Simulation summary

Formula & Symmetry & Case & Method & Remark & Calculated band-gap energy [eV] & expt. \\
\hline
rhombohedral CdMnS$_{2}$ & R3m & - & PBE & not the ground state & 0.46 & Mn0.5Cd0.5S (alloy): optical gap 2.24 eV (powder, direct-gap plot, (αhν)^2, diffuse reflectance Tauc plot) \\
tetragonal TlNa$_{2}$AgO$_{2}$ & I4mm & - & PBEsol & - & 0.69 & - \\
In6TeSe2S3 & Cm & -3.6% uniaxial strain along [100] & LDA & - & 0.39 & - \\
hexagonal WC & P-6m2 & at 12 GPa & PBE & - & 0.00 & WC (P-6m2) at ambient pressure: band gap 0 eV (a metal, no gap) \\
tetragonal KCdSb & P4/nmm & -1% biaxial strain parallel to (001) & r2SCAN & doubtful: the gap is so narrow that the bands may be crossed or inverted & 0.12 & - \\
monoclinic GaB$_{4}$P$_{5}$ & Cm & +2.4% biaxial strain in (001), no Poisson relaxation & HSE06@PBE & - & 1.27 & - \\
CaMoSe2Cl & I-4m2 & on the lattice of CaMoS2Cl & PBE & - & 0.00 & - \\
tetragonal MgO (magnesium oxide) & P4$_{2}$/mnm & +1% uniaxial deformation along [001] & GW (G0W0@PBEsol) & - & 5.63 & unstrained MgO (NaCl type, Fm-3m): band gap 8.0 eV \\
ilmenite-type zinc metastannate & - & - & PBEsol & - & 1.39 & band gap 3.7 eV (powder, optical absorption) \\
tetragonal Ba$_{2}$CaHf$_{3}$O$_{9}$ & P4/mmm & - & PBE0@PBE & - & 6.06 & - \\
tetragonal MgCuBiBr & P4/mmm & - & PW91+SOC & - & 0.00 & - \\
hexagonal Al$_{2}$NP & P$\bar{6}$m2 & - & rev-vdW-DF2 & - & 0.39 & - \\